Measurements on unstrained TiSi (Pnma) find a band gap of 0 eV (metallic, no gap). PW91 gives TiSi (titanium monosilicide) in Cmmm, #65 (+1.5% biaxial strain in the (001) plane) a calculated band gap of 0.00 eV. DFT (PBEsol) predicts that InN3Sc2 in P-3m1, #164 has an elastic constant C33 of 381.1 GPa, an elastic constant C44 of 104.8 GPa, a Poisson's ratio (Hill average) of 0.239, a longitudinal speed of sound in a polycrystal of 7.942 km/s, a transverse speed of sound in a polycrystal of 4.653 km/s and an elastic Debye temperature of 675.9 K. Experiment gives unstrained Cs2SiF6 (Fm-3m) a volume of 19.52 Å³/atom (diffraction). DFT (PBEsol) gives Cs2SiF6 (cesium hexafluorosilicate) in Fm-3m, #225 (-2% uniaxial strain along [111]) a volume of 19.1 Å³ per atom. DFT (PBE) gives B2LuOs3 in P6/mmm, #191 (+1.6% biaxial strain in the (10-10) plane, other dimensions held) a density of states within about 0.2 eV of the Fermi level of 0.554 states/eV per atom, an energy relative to the unstrained cell of 12.54 meV/atom and a mean in-plane stress, positive in tension of 8.972 GPa. DFT (PBEsol) gives TaN (tantalum nitride) in P6_3mc, #186 (remark: without LO-TO splitting) a highest zone-center phonon frequency of 666 cm⁻¹. As measured, unstrained InSb (F-43m) has a volume of 34.12 Å³/atom (diffraction). DFT (PBEsol) gives rock-salt InSb in Fm-3m (-1% uniaxial strain along [111]) a volume of 27.5 Å³ per atom. DFT (PBEsol) gives Cd7S5Se2 in I-4m2 a hole mass (harmonic mean over directions) of 0.249 m_e. DFT-LDA gives BaO6SnTi2 in P4/mmm, #123 a calculated band gap of 1.42 eV. DFT (PBEsol) predicts that SnSiO4 in F-43m (remark: without LO-TO splitting) has a highest zone-center phonon frequency of 1080 cm⁻¹. DFT (PBEsol) gives a 2D sheet of GaIn2SSe2 a lattice constant a of 3.847 Å, a lattice constant b of 20.02 Å, a mean distance to the nearest neighbour of 2.513 Å, a height between the outermost atoms of 5.253 Å, a shortest distance from In to its first shell of neighbours of 2.543 Å and a longest distance from In to its first shell of neighbours of 2.765 Å. rev-vdW-DF2 gives ordered W0.25Mo0.75Te2 in Pmm2, #25 (-1% uniaxial strain along [100]) a volume of 25.2 Å³ per atom. r2SCAN meta-GGA gives CrMn2Te3 in C2/m, #12 (remark: doubtful: it includes the strain energy of another functional's geometry) a formation energy of -0.39 eV per atom. MACE-MPA-0 (machine-learned potential) predicts that Ba2O6RuTi in Fm-3m, #225 (+1.5% shear strain between [110] and [001]) has an energy relative to the unstrained cell of 0.855 meV/atom and a shear stress of 1.381 GPa. SevenNet-0 (machine-learned potential) gives TaNb3W4Mo4 in Cm (-3% uniaxial strain along [100]) an energy relative to the unstrained cell of 4.747 meV/atom and a uniaxial stress, positive in tension of -3.044 GPa. DFT-LDA gives N7Sc6Y in Immm, #71 (remark: doubtful: it includes the strain energy of another functional's geometry) a formation energy of -2.24 eV per atom. DFT (PBE) predicts that ordered Hg0.125Zn0.875S0.75Se0.25 in Cm, #8 has a volume of 21.8 Å³ per atom. DFT (PBE) gives K2Mg2PSb in P3m1 a formation energy of -0.39 eV per atom. PET-MAD-S 1.6 (machine-learned potential) predicts that Mo2W in P-3m1, #164 (+1% biaxial strain in the (0001) plane) (remark: without LO-TO splitting) has a highest zone-center phonon frequency of 193 cm⁻¹. PBE+D3(BJ) predicts that ordered BiSbS1.5Te1.5 in Cm, #8 has a lattice constant a of 19.41 Å, a lattice constant b of 4.141 Å, a lattice constant c of 7.169 Å, a density of 6.612 g/cm³, a mean distance to the nearest neighbour of 2.825 Å and a β of the conventional cell of 96.29 °. DFT (PBEsol) gives ordered Ga0.75Al0.25N in P-43m, #215 (remark: without LO-TO splitting) a highest zone-center phonon frequency of 693 cm⁻¹. SevenNet-l3i5 (machine-learned potential) gives CoCuIn in P3m1, #156 (remark: without LO-TO splitting) a highest zone-center phonon frequency of 194 cm⁻¹. DFT (PBE) predicts that LiY2ZnIn2 in P-6m2 has a formation energy of -0.40 eV per atom. MACE-MPA-0 (machine-learned potential) predicts that P6Ta5 in P6_3/mcm, #193 (+0.75% biaxial strain in the (10-10) plane) has an energy relative to the unstrained cell of 1.286 meV/atom and a mean in-plane stress, positive in tension of 1.671 GPa. In experiments on unstrained PdSe2 (distorted pyrite-type orthorhombic, Pbca), the band gap is 0.4 eV. rev-vdW-DF2 predicts that PdSe2 (palladium diselenide) in Pa-3, #205 (+2.4% uniaxial strain along [001], other dimensions held) has a calculated band gap of 0.00 eV. MACE-MPA-0 (machine-learned potential) gives BaCaCd2O4 in P4/mmm a lowest optical phonon at the zone centre (negative if imaginary) of -130.4 cm⁻¹. revPBE gives ZrB12 (zirconium dodecaboride) in Fm-3m, #225 a density of states within about 0.4 eV of the Fermi level of 0.099 states/eV per atom. DFT (PBEsol) predicts that ordered Zr0.5Ti0.5N in P4/mmm, #123 has a lattice constant a of 3.122 Å, a lattice constant c of 4.394 Å, a density of 6.477 g/cm³, a mean distance to the nearest neighbour of 2.197 Å, a shortest distance from Zr to its first shell of neighbours of 2.197 Å and a longest distance from Zr to its first shell of neighbours of 2.208 Å. Measurements on Ba2CoMoO6 (Fm-3m) find a volume of 13.22 Å³/atom (diffraction). SevenNet-l3i5 (machine-learned potential) gives double perovskite Ba2CoMoO6 a volume of 13.8 Å³ per atom. DFT (PBE) predicts that FeGeLa in P-62m, #189 (remark: doubtful: it includes the strain energy of another functional's geometry) has a formation energy of -0.29 eV per atom. r2SCAN meta-GGA predicts that AlAuI4 in R-3m, #166 has a density of states within about 0.2 eV of the Fermi level of 0.862 states/eV per atom. DFT (PBEsol) predicts that As4CrHf in Cm, #8 has a density of 8.595 g/cm³, a mean distance to the nearest neighbour of 2.554 Å, a lattice constant a of 9.191 Å, a lattice constant b of 3.301 Å, a lattice constant c of 7.716 Å and a β of the conventional cell of 119.0 °. vdW-DF-cx gives Cl4FeNi in C2/m, #12 a largest spin moment on one atom of 3.623 μB.